When Hf2CrZn [P4/mmm] is calculated with r2SCAN, the density of electronic states g(E) within roughly 0.2 eV on either side of the Fermi level is 0.989 states/eV per atom, the average band velocity magnitude at E_F is 2.996 10⁵ m/s, the arithmetic mean of the Voigt and Reuss shear moduli is 50.16 GPa, the E_Hill is 133.3 GPa, the elastic stiffness coefficient c11 is 211.2 GPa and the elastic stiffness coefficient c12 is 100.8 GPa.
We ran HSE06 on Y2Mn2Ga2B [C2/m] (+1% biaxial strain in the (100) plane) and found that its density of electronic states g(E) within roughly 0.2 eV on either side of the Fermi level is 0.375 states/eV per atom, its E_strain is 2.086 meV atom⁻¹ and its direction-averaged in-plane stress σ_ip (positive for tension) is 1.933 GPa.
When CrB-type ScSi [Cmcm] (+1% biaxial strain in the (100) plane) is calculated with r2SCAN, the density of electronic states g(E) within roughly 0.2 eV on either side of the Fermi level is 0.500 states/eV per atom, the average band velocity magnitude at E_F is 4.515 10⁵ m/s, the E_strain is 2.543 meV atom⁻¹ and the direction-averaged in-plane stress σ_ip (positive for tension) is 2.172 GPa.
We ran optB88-vdW on Ti2MnIr2PdAl2 [P-4m2] and found that its density of electronic states g(E) within roughly 0.2 eV on either side of the Fermi level is 0.324 states/eV per atom.
We ran PBEsol on Ru3Ni [Cmmm] (on the lattice of Fe3Ni) and found that its density of electronic states g(E) within roughly 0.2 eV on either side of the Fermi level is 1.494 states/eV per atom and its average band velocity magnitude at E_F is 2.897 10⁵ m/s.
When NiAs-type scandium monotelluride (-2.4% uniaxial strain along [11-20]) is calculated with HSE06, the density of electronic states g(E) within roughly 0.2 eV on either side of the Fermi level is 0.510 states/eV per atom and the average band velocity magnitude at E_F is 5.000 10⁵ m/s.
We ran PBEsol on Hf2Nb2WC5 [R3m] (+0.8% biaxial strain in the (0001) plane) and found that its density of electronic states g(E) within roughly 0.2 eV on either side of the Fermi level is 0.269 states/eV per atom, its E_strain is 2.754 meV atom⁻¹ and its direction-averaged in-plane stress σ_ip (positive for tension) is 4.715 GPa.
When RuNiSi [P4/nmm] (on the lattice of PtNiSi) is calculated with rMS-RPBEl, the density of electronic states g(E) within roughly 0.2 eV on either side of the Fermi level is 0.690 states/eV per atom, the spin polarization near E_F is -30.13 % and the largest local spin magnetic moment μ_spin is 1.035 Bohr magnetons.
We ran PBEsol on SrCaCu2As2 [P-3m1] (-0.75% uniaxial strain along [0001]) and found that its density of electronic states g(E) within roughly 0.2 eV on either side of the Fermi level is 0.109 states/eV per atom, its E_strain is 0.386 meV atom⁻¹ and its σ (uniaxial, tension positive) is -0.559 GPa.
When 3R-calcium digermanide [R-3m] is calculated with PBEsol, the density of electronic states g(E) within roughly 0.2 eV on either side of the Fermi level is 0.195 states/eV per atom, the average band velocity magnitude at E_F is 4.539 10⁵ m/s, the arithmetic mean of the Voigt and Reuss shear moduli is 41.03 GPa, the E_Hill is 98.66 GPa, the elastic stiffness coefficient c11 is 109.1 GPa and the elastic stiffness coefficient c12 is 29.44 GPa.
Measurements on CoPt (P4/mmm) find an ordered moment of 1.7 μB (for Co, on a powder). We ran OFR2 on L10 CoPt [P4/mmm] and found that its density of electronic states g(E) within roughly 0.2 eV on either side of the Fermi level is 0.905 states/eV per atom, its average band velocity magnitude at E_F is 4.137 10⁵ m/s, its spin polarization near E_F is -58.50 % and its largest local spin magnetic moment μ_spin is 1.908 Bohr magnetons.
When Mg2HfPb [P4/mmm] (+4.5% shear strain between [100] and [001]) is calculated with HSE06, the density of electronic states g(E) within roughly 0.2 eV on either side of the Fermi level is 0.358 states/eV per atom, the average band velocity magnitude at E_F is 7.082 10⁵ m/s, the E_strain is 6.700 meV atom⁻¹ and the tangential stress is 2.106 GPa.
We ran v2-sregTM on Pt4CoAl5 [P4/mmm] (+4.5% shear strain between [001] and [100]) and found that its density of electronic states g(E) within roughly 0.2 eV on either side of the Fermi level is 0.334 states/eV per atom, its spin polarization near E_F is 8.07 % and its largest local spin magnetic moment μ_spin is 0.869 Bohr magnetons.
When ScPd6Sb [P4/mmm] is calculated with PBEsol, the density of electronic states g(E) within roughly 0.2 eV on either side of the Fermi level is 0.312 states/eV per atom.
We ran HSE06 on purple plague (AuAl2) [Fm-3m] (-2% uniaxial strain along [110]) and found that its density of electronic states g(E) within roughly 0.2 eV on either side of the Fermi level is 0.258 states/eV per atom and its average band velocity magnitude at E_F is 12.58 10⁵ m/s.
When Co3Cu2AgIn2 [R3m] is calculated with PBEsol (remark: doubtful: the cells may be in different spin or electronic states, so their differences needn't come from the stated change), the density of electronic states g(E) within roughly 0.2 eV on either side of the Fermi level is 0.955 states/eV per atom, the spin polarization near E_F is -32.15 % and the largest local spin magnetic moment μ_spin is 0.617 Bohr magnetons.
We ran LDA on SiBiTe3 [P21/m] (remark: doubtful) and found that its density of electronic states g(E) within roughly 0.2 eV on either side of the Fermi level is 0.346 states/eV per atom.
We ran HSE03 on Mo3Au [Pm-3n] and found that its density of electronic states g(E) within roughly 0.2 eV on either side of the Fermi level is 0.573 states/eV per atom, its arithmetic mean of the Voigt and Reuss shear moduli is 59.30 GPa, its E_Hill is 165.7 GPa, its elastic stiffness coefficient c11 is 485.1 GPa, its elastic stiffness coefficient c12 is 159.9 GPa and its elastic stiffness coefficient c44 is 25.39 GPa.
We ran r2SCAN on Sc4IrAg2Zn [R-3m] and found that its density of electronic states g(E) within roughly 0.2 eV on either side of the Fermi level is 0.635 states/eV per atom.
When MgNi2B2 [I4/mmm] is calculated with PBEsol+SOC, the density of electronic states g(E) within roughly 0.2 eV on either side of the Fermi level is 0.535 states/eV per atom.
We ran LDA on TiPtTe4 [P2/m] and found that its density of electronic states g(E) within roughly 0.2 eV on either side of the Fermi level is 0.652 states/eV per atom.
We ran HSE12s on Cu2Au3Sb [Cmmm] and found that its density of electronic states g(E) within roughly 0.2 eV on either side of the Fermi level is 0.226 states/eV per atom, its arithmetic mean of the Voigt and Reuss shear moduli is 23.65 GPa, its E_Hill is 66.28 GPa, its ν (Hill average) is 0.401, its polycrystalline P-wave velocity is 3.239 km/s and its polycrystalline transverse sound velocity is 1.317 km/s.
When Sr4Au3Sb [I4/mmm] (-1% biaxial strain in the (001) plane) is calculated with BLYP, the density of electronic states g(E) within roughly 0.2 eV on either side of the Fermi level is 0.585 states/eV per atom.
We ran LDA on Co2Al2Si [P-3m1] and found that its density of electronic states g(E) within roughly 0.2 eV on either side of the Fermi level is 0.608 states/eV per atom.